In the lab, AgBr (rock salt, Fm-3m) shows a bulk modulus of 40.6 GPa (298 K, adiabatic, ultrasonic pulse). At the LDA level, silver monobromide [F$\bar{4}$3m, #216] shows a bulk modulus of 45 GPa.
At the SevenNet-0 (machine-learned potential) level, ZrTiNbN$_{3}$ [Imm2, #44] shows a bulk modulus of 282 GPa.
At the PBEsol level, AlGa$_{2}$As$_{3}$ [Cmc2$_{1}$, #36] shows a bulk modulus of 71 GPa.
According to PBE, CdHg$_{3}$Zn$_{4}$Se$_{8}$ [R3m, #160] has a bulk modulus of 48 GPa.
At the PET-OMat-S (machine-learned potential) level, Y$_{2}$Pt$_{2}$BiSb [R3m, #160] shows a bulk modulus of 94 GPa.
At the SevenNet-0 (machine-learned potential) level, YScTa$_{2}$O$_{8}$ [P2, #3] shows a bulk modulus of 144 GPa.
According to SevenNet-l3i5 (machine-learned potential), GdY$_{5}$ [Amm2, #38] has a bulk modulus of 39 GPa.
According to SevenNet-0+D3(BJ) (machine-learned potential), zinc tin trioxide [C2/m, #12] has a bulk modulus of 108 GPa.
According to PBE, BaCaSn$_{2}$O$_{6}$ [Fm$\bar{3}$m, #225] has a bulk modulus of 141 GPa.
According to PBEsol, Ca4F6BrCl [Pm] has a bulk modulus of 44 GPa.
According to PBE, MgHgSeTe [Cm, #8] has a bulk modulus of 38 GPa.
According to PET-OMAD-S (machine-learned potential), LiLa$_{3}$Ag$_{4}$ [Im$\bar{3}$m, #229] has a bulk modulus of 50 GPa.
At the PBE level, zinc silicon nitride [R3m, #160] shows a bulk modulus of 168 GPa.
At the MACE-MPA-0 (machine-learned potential) level, InGaAl4N6 [Cm] shows a bulk modulus of 172 GPa.
According to MACE-MPA-0 (machine-learned potential), CdCoTe2 [R3m] (remark: not the ground state) has a bulk modulus of 34 GPa.
According to PBE, In$_{3}$Al$_{3}$SbP$_{2}$As$_{3}$ [P31m, #157] has a bulk modulus of 58 GPa.
At the PET-MAD-S 1.6 (machine-learned potential) level, CsKMg$_{2}$F$_{6}$ [Fm$\bar{3}$m, #225] shows a bulk modulus of 68 GPa.
At the SevenNet-l3i5 (machine-learned potential) level, HfWN$_{2}$ [P$\bar{6}$m2, #187] shows a bulk modulus of 374 GPa.
According to SevenNet-0 (machine-learned potential), VPtNi [Imm2, #44] has a bulk modulus of 190 GPa.
According to SevenNet-0 (machine-learned potential), Pt2NiCu9 [P4/mmm] has a bulk modulus of 162 GPa.
At the GFN1-xTB (tight binding) level, Ga$_{4}$Al$_{2}$As$_{3}$P$_{3}$ [P1, #1] shows a bulk modulus of 62 GPa.
At the PBEsol level, ordered Si$_{1.5}$Ge$_{1.5}$N$_{4}$ [C2, #5] shows a bulk modulus of 228 GPa.
According to MACE-MPA-0 (machine-learned potential), In2GaAlSb4 [P3m1] has a bulk modulus of 44 GPa.
At the PBE level, BaSrF4 [R-3m] shows a bulk modulus of 58 GPa.
At the PBEsol level, CuAu-ordered GaSb$_{0.5}$As$_{0.5}$ [P$\bar{4}$m2, #115] shows a bulk modulus of 60 GPa.
According to PET-OMat-S (machine-learned potential), ZrTiPt$_{2}$Si$_{2}$ [Pmn2$_{1}$, #31] has a bulk modulus of 184 GPa.
At the LDA level, Ga$_{3}$PAsSb [P3m1, #156] shows a bulk modulus of 70 GPa.
In the lab, YB2C2 (P4/mbm) shows a bulk modulus of 116 GPa (polycrystal). According to r2SCAN, YB$_{2}$C$_{2}$ [P4/mbm, #127] has a bulk modulus of 184 GPa.
At the PET-OMAD-S (machine-learned potential) level, PtPdSi2 [Pmc21] shows a bulk modulus of 171 GPa.
According to PET-OMAD-S (machine-learned potential), WVO$_{4}$ [Cmmm, #65] has a bulk modulus of 253 GPa.
At the PBE level, ordered Si$_{0.5}$Ge$_{0.5}$C [P$\bar{4}$m2, #115] shows a bulk modulus of 196 GPa.
According to rigid-ion Morse (force field), SnGeSi$_{2}$O$_{8}$ [P1, #1] has a bulk modulus of 50 GPa.